According to r2SCAN+rVV10, MoVTe$_2$Se$_2$ [P3m1, no. 156] has a net spin moment of 0.16 μ_B/atom.

According to PBE, EuSe [Fm-3m, no. 225] (on the lattice of EuS) has a net spin moment of 3.49 μ_B/atom. In the lab, unstrained EuSe (NaCl type, Fm-3m) shows a saturation moment per atom of 3.35 μB (0 K, ferromagnetic state in applied field).

At the PBE+U level, La$_2$MnFeO$_6$ [R-3, no. 148] (remark: not the ground state) shows a net spin moment of 0.10 μ_B/atom.

According to PBEsol, CoPd [Pm-3m, no. 221] (on the lattice of CoFe) has a net spin moment of 1.07 μ_B/atom. Measurements on unstrained CoPd (alloy, Fm-3m) find a saturation moment per atom of 1.165 μB (magnetic induction).

At the LDA level, SrBiFeMnO$_6$ [R3, no. 146] shows a net spin moment of 0.79 μ_B/atom.

According to PBE, rutile FeF$_2$ (on the lattice of CoF2) has a net spin moment of 0.00 μ_B/atom. When FeF2 (amorphous) is measured, the saturation moment per atom is 1.3 μB (film, approximate; saturated at high field, below 21 K, magnetization).

According to r²SCAN, La$_2$TiFeO$_6$ [P4/mmm, no. 123] (at 5 GPa) (remark: doubtful) has a net spin moment of 0.28 μ_B/atom.

According to r²SCAN, MnFeCo$_4$Ni$_2$ [P3m1, no. 156] (+2% biaxial strain in the (0001) plane) has a net spin moment of 1.82 μ_B/atom.

At the r²SCAN level, NaVSi$_2$O$_6$ [C2/c, no. 15] shows a net spin moment of 0.00 μ_B/atom.

At the PBE level, MnIn2O4 [Fd-3m] (-0.75% biaxial strain in the (001) plane) shows a net spin moment of 0.00 μ_B/atom.

According to PBEsol+U, NaY2FeO6 [R-3] (+3% uniaxial strain along [0001], other dimensions held) has a net spin moment of 0.30 μ_B/atom.

According to SCAN, BaYAgCuO$_5$ [P4mm, no. 99] has a net spin moment of 0.09 μ_B/atom.

At the r²SCAN level, OsFe3B4 [Pm] (+2% biaxial strain in the (001) plane) shows a net spin moment of 0.76 μ_B/atom.

At the LDA level, CoNi$_2$Al [R-3m, no. 166] (on the lattice of CoCu2Al) shows a net spin moment of 0.55 μ_B/atom.

According to PBE, FeCo$_2$Ni [P4/mmm, no. 123] has a net spin moment of 1.63 μ_B/atom.

At the PBEsol level, NiCrO$_4$ [Pnma, no. 62] (remark: doubtful) shows a net spin moment of 0.33 μ_B/atom.